{"compound": "HfSnSe4", "space_group": "P2/m", "method": "LDA", "remark": "doubtful: it includes the strain energy of another functional's geometry", "energy of formation [eV/atom]": -0.81}
{"compound": "TaNbP2", "space_group": "Pmm2", "method": "PBEsol", "remark": "doubtful", "mean Fermi velocity [10⁵ m/s]": 3.309}
{"compound": "ordered WNbSe3.5Te0.5", "space_group": "Pm, no. 6", "system": "biaxially strained by +1.5% in the (001) plane", "method": "r2SCAN+D3(BJ)", "calculated band gap [eV]": 0.00}
{"compound": "Sr3Nb2SnO9", "space_group": "P4/mmm", "method": "AM05", "density of states within about 0.4 eV of the Fermi level [states/eV per atom]": 0.179}
{"compound": "rhombohedral bismuth", "system": "-3% uniaxial deformation along [1-100]", "method": "AM05", "energy relative to the unstrained cell [meV/atom]": 5.086, "uniaxial stress, positive in tension [GPa]": -1.460}
{"compound": "CuInF4", "space_group": "R-3m, no. 166", "method": "SevenNet-l3i5 (machine-learned potential)", "lowest optical phonon at the zone centre (negative if imaginary) [cm⁻¹]": -83.61}
{"compound": "Ti2TaVSi4", "space_group": "Pmm2, no. 25", "system": "biaxially strained by +1% in the (001) plane", "method": "PBE", "volume [Å³/atom]": 14.9}
{"compound": "ordered Sn0.5Ge0.5Sb2Te4", "system": "two-dimensional crystal", "method": "PBE", "remark": "doubtful", "ionization energy [eV]": 5.08}
{"compound": "Ca2NiWO6", "space_group": "I4/m", "method": "MACE-MPA-0 (machine-learned potential)", "lowest optical phonon at the zone centre (negative if imaginary) [cm⁻¹]": -141.2}
{"compound": "germania", "space_group": "C2/c, no. 15", "system": "biaxially strained by +1.6% in the (001) plane", "method": "PBE", "mean electron mass [m_e]": 0.48}
{"compound": "Ge3Sb2Se3Te3", "space_group": "C2/m, no. 12", "method": "SevenNet-l3i5 (machine-learned potential)", "energy of formation [eV/atom]": -0.12}
{"compound": "luzonite-type In0.25Ga0.75As", "system": "under biaxial strain of +2.4% in the (001) plane, other dimensions fixed", "method": "HSE06+D3(BJ)-ATM", "remark": "doubtful: it includes the strain energy of another functional's geometry", "energy relative to the unstrained cell [meV/atom]": 25.56}
{"compound": "ordered In0.25Ga0.25Al0.5N", "space_group": "P3m1, no. 156", "system": "biaxially strained by -1% in the (11-20) plane", "method": "PBEsol", "volume [Å³/atom]": 11.7}
{"compound": "TiTaO4", "space_group": "Cmmm, no. 65", "system": "biaxially strained by -1% in the (100) plane", "method": "SevenNet-0 (machine-learned potential)", "volume [Å³/atom]": 11.3}
{"compound": "KLaTiNbO6", "space_group": "F-43m, no. 216", "system": "+0.8% uniaxial deformation along [111]", "method": "PBEsol", "volume [Å³/atom]": 12.3}
{"compound": "WMoN2", "space_group": "C2/m", "method": "PET-MAD-S 1.6 (machine-learned potential)", "energy of formation [eV/atom]": -0.41}
{"compound": "NbSiCSn", "space_group": "P3m1, no. 156", "method": "AM05", "remark": "doubtful", "mean Fermi velocity [10⁵ m/s]": 2.879}
{"compound": "AlBNSb", "space_group": "P-6m2, no. 187", "method": "LDA", "remark": "doubtful: the gap is so narrow that the bands may be crossed or inverted", "calculated band gap [eV]": 0.05}
{"compound": "Mo3AlC2", "space_group": "P63/mmc, no. 194", "method": "PET-OMat-S (machine-learned potential)", "energy of formation [eV/atom]": -0.11}
{"compound": "β-TaRu", "method": "PBE", "remark": "without LO-TO splitting", "top optical phonon [cm-1]": 135}
{"compound": "FeBrCl", "space_group": "P4/nmm, no. 129", "method": "optB86b-vdW", "remark": "doubtful: the result may have an error that comes from the set-up or the analysis", "density of states within about 0.2 eV of the Fermi level [states/eV per atom]": 1.799, "spin polarisation near the Fermi level [%]": -97.97}
{"compound": "V3BiSb", "space_group": "R-3m, no. 166", "method": "r²SCAN", "lattice constant a [Å]": 5.616, "lattice constant c [Å]": 20.06, "density [g/cm³]": 8.793, "mean distance to the nearest neighbour [Å]": 2.682, "shortest distance from Sb to its first shell of neighbours [Å]": 2.753, "longest distance from Sb to its first shell of neighbours [Å]": 2.787}
{"compound": "t-zirconium dioxide", "method": "LDA", "calculated band gap [eV]": 4.04, "expt.": "band gap = 5.8 eV (tetragonal)"}
{"compound": "GeHfO4", "space_group": "Cmmm, no. 65", "method": "LDA", "volume [Å³/atom]": 10.6, "expt.": "GeHfO4 (I41/a): volume = 10.34 Å³/atom (diffraction)"}